Computed values

Compound; Symmetry; System; Method; Remark; Result; observed
Ba₆MgAu; I4/mmm, #139; -; r2SCAN; -; bulk modulus 12 GPa; -
pyrochlore In₂Ge₂O₇; -; (111) in-plane biaxial strain of -0.75%; HSE06; -; "cell parameter a 9.704 Å; density 7.080 g/cm^3; average nearest-neighbor distance ⟨d_NN⟩ 1.935 Å; shortest bond length from Ge to its first coordination sphere 1.866 Å; distance from Ge to its farthest first-shell neighbor 1.896 Å; relative change in the (111) interplanar spacing 0.861 %"; -
Sc₅SeP₄; R3̄m, #166; -; PBEsol; -; average volume per atom 18 Å^3/atom; -
NiPtCu₆; P4/mmm, #123; -; MS-B86bl; -; calculated band gap 0.0 eV; -
MoGe₂; P6₂22, #180; (0001) in-plane biaxial strain of -1.5%; r2SCAN+D3(BJ)-ATM; doubtful: the gap is so narrow that the bands may be crossed or inverted; calculated band gap 0.1 eV; unstrained MoGe2 (phase not stated): band gap 0 eV (metallic, no gap)
SiSe₂; I4̄2d, #122; P = 6 GPa; r2SCAN; -; direction-averaged hole mass m_h (harmonic mean) 0.418 m_e; -
CO₂; Pbcn, #60; P = 6 GPa; PBEsol+D3(BJ); -; conduction-band effective mass 0.86 m_e; -
CuGa₂AsS₂; I4̄m2, #119; -; PBEsol; without LO-TO splitting; top zone-centre optical mode 344 cm^-1; -
ordered Mg₀.₂₅Cd₀.₇₅HfN₂; C2, #5; constrained to the MgZn₃Hf₄N₈ lattice; PBEsol; doubtful: two programs disagree under PBEsol; calculated band gap 2.0 eV; -
CH₂ClI; Pna2₁, #33; (001) in-plane biaxial strain of -1%; PBE0; -; calculated min. direct gap 5.336 eV; -
ordered In₀.₅Ga₀.₅P; P3m1, #156; (0001) in-plane biaxial strain of +1.5%; PBEsol; -; conduction-band effective mass 0.16 m_e; In0.5Ga0.5P (alloy, F-43m): electron mass 0.092 m_e (film, optically detected cyclotron resonance)
PdCu; P4/mmm, #123; constrained to the AuCu lattice; PBEsol; -; "average nearest-neighbor distance ⟨d_NN⟩ 2.691 Å; average nearest-neighbor distance at the 12-coordinate Pd site 2.722 Å"; -
BaAg₂SiO₃Se; Cmm2, #35; (100) in-plane biaxial strain of -1%; HSE06; -; calculated band gap 1.4 eV; -
Ca2Au5Al2; P4/mmm; -; optB88-vdW; doubtful: it includes the strain energy of another functional's geometry; formation enthalpy -0.7 eV/atom; -
In2Al3AsP4; R3m; -; optB88-vdW; -; average volume per atom 24 Å^3/atom; -
Hf2O; P-3m1; -; r2SCAN; -; Debye temperature (elastic) 386.5 K; -
ZrPt₂S₂Se₄; Cm, #8; -; rev-vdW-DF2; -; average volume per atom 22 Å^3/atom; -
MgWO₄; I4₁/a, #88; -; PBEsol; doubtful; direction-averaged hole mass m_h (harmonic mean) 1.801 m_e; -
TiFe₂In; P4/mmm, #123; uudd state; HSE06; doubtful: it includes the strain energy of another functional's geometry; energy difference E − E(ferromagnetic start) 112.6 meV per Fe atom; -
cubic PuAl₃; -; -; PBEsol; not the ground state; formation enthalpy -0.3 eV/atom; PuAl3 (9-layer polytype, R-3m): formation enthalpy -180.7 kJ/mol (solution calorimetry)
Nb₂MoRu; P4/mmm, #123; -; PET-OMat-S (machine-learned potential); -; "c44 67.01 GPa; ν_H 0.331; aggregate compressional wave velocity V_P 5.869 km/s; transverse elastic wave velocity in the polycrystal 2.950 km/s; Debye temperature (elastic) 386.8 K"; -
Ru₃PtGa₄; R3̄m, #166; -; SevenNet-l3i5 (machine-learned potential); -; average volume per atom 14 Å^3/atom; -
NiZrO₃; R3̄, #148; -; PBEsol; -; wavenumber of the lowest-lying optical phonon at the Brillouin zone centre (negative if imaginary) 164.0 cm^-1; -
CoNi₂Zn; P4mm, #99; -; BLYP; -; magnetic moment per atom 0.5 μB per atom; -
Co₂FeNi₃; P4/mmm, #123; -; LDA; -; formation enthalpy 0.0 eV/atom; -
Y₂CoNi₄Ge₃; P4̄m2, #115; -; PET-OMat-S (machine-learned potential); -; bulk modulus 125 GPa; -
Ga3AlN4; P3m1; +1.6% uniaxial strain along [0001]; r2SCAN; -; average volume per atom 11 Å^3/atom; -
CaFe3O4; Pm-3m; spins parallel; PBEsol; -; "cell parameter a 4.376 Å; density 5.384 g/cm^3; average nearest-neighbor distance ⟨d_NN⟩ 2.188 Å"; -
UCuGe; P6̄m2, #187; -; PBEsol+SOC; -; magnetic moment per atom 0.7 μB per atom; -
Si₂Te₅; C2/m, #12; -; PET-MAD-S 1.6 (machine-learned potential); -; wavenumber of the lowest-lying optical phonon at the Brillouin zone centre (negative if imaginary) 44.65 cm^-1; -
BaPb₂; Pnma, #62; -; PET-OMat-S (machine-learned potential); -; average volume per atom 40 Å^3/atom; -
LiZrRhSn; F4̄3m, #216; -; PBEsol; -; "c44 95.15 GPa; ν_H 0.276; aggregate compressional wave velocity V_P 5.359 km/s; transverse elastic wave velocity in the polycrystal 2.983 km/s; Debye temperature (elastic) 389.5 K"; -